compound  symmetry  system  functional  volume [Å³/atom]  measured
ilmenite CdO$_3$Ti  -  (0001)-plane biaxial strain: -1%  PBEsol  11.7  unstrained CdO3Ti (R-3): volume = 11.85 Å³/atom (diffraction)
AlAs$_3$B$_2$  P$\bar{6}$m2, #187  external pressure of 2 GPa  PBE+D3(BJ)  16.8  -
Sb$_2$Te$_3$  R$\bar{3}$m, #166  (0001)-plane biaxial strain: +0.5%  PBE+D3(BJ)  31.6  unstrained Sb2Te3 (R-3m): volume = 31.24 Å³/atom (diffraction)
B$_3$GaN$_2$P$_2$  Imm2, #44  (010)-plane biaxial strain: +0.8%  GFN1-xTB (tight binding)  14.1  -
HfO$_4$Ti  R$\bar{3}$m, #166  -  PBEsol  9.8  -
wurtzite GaSb  P63mc  -  PBE+D3  29.6  -
AgCs$_2$I$_6$Sb  P4/mmm, #123  (100)-plane biaxial strain: +1.2%  WC  43.6  -
Sr2ZrTiO6  P4/mmm  -  r2SCAN+rVV10  13.1  -
CHfNNb  R3m, #160  -0.5% strain applied along the [0001] axis  PET-MAD-S 1.6 (machine-learned potential)  11.5  -
PdPt$_2$Si  P2$_1$/m, #11  -  PBEsol  15.8  -
Al$_2$NiRu  Pmmm, #47  P4/mmm site ordering, fraction of unlike pairs = 33%  PET-OMat-S (machine-learned potential)  12.9  -
BaMgOS  Cmcm  -  PBEsol  19.8  -